Computed values

compound & symmetry & case & theory & remark & result & lab value \\
\hline
trigonal Ag1 Ti1 & P-3m1, No. 164 & 2 + 2 superlattice & PBEsol & - & average volume per atom 16.7 Å3/atom & Ag1 Ti1 (P4/mmm): volume = 17.17 Å³/atom (diffraction) \\
Cd3HgTe4 & R3m & +2.25% uniaxial strain along [1-100] & PBEsol & doubtful: differences from other cells or methods may come from unequal k-meshes, smearings or other settings; without LO-TO splitting & highest optical phonon frequency at Γ 153 1/cm & - \\
wurtzite CdSe & - & +2% biaxial strain in the (10-10) plane & PBEsol+D3 & - & E_strain 4.339 meV/atom; ⟨σ_∥⟩ (tension positive) 1.347 GPa & - \\
tetragonal Ag1 Ba1 Ga3 & I4mm, No. 107 & +1.6% biaxial strain in the (001) plane & OFR2 & - & density of states N(E) averaged over approximately E_F ± 0.2 eV 0.429 states/eV per atom; ⟨σ_∥⟩ (tension positive) 1.221 GPa & - \\
Zr4Pt4PbGeSn2 & Cm & - & r2SCAN & - & mean high-frequency relative permittivity 16.38; static refractive index n(0) averaged over directions 4.047 & - \\
monoclinic Al1 Ca1 Ni3 Zn1 & P2/m, No. 10 & - & BEEF-vdW & - & density of states N(E) averaged over approximately E_F ± 0.2 eV 0.562 states/eV per atom & - \\
tetragonal Au2 Ti1 & I4/mmm, No. 139 & +2.4% biaxial strain in the (100) plane & r²SCAN+D3(BJ) & - & net spin moment 0.20 μB per atom & - \\
tetragonal Ca2 Ga1 Sr1 & P4/mmm, No. 123 & - & OFR2 & - & formation energy -0.20 eV per atom & - \\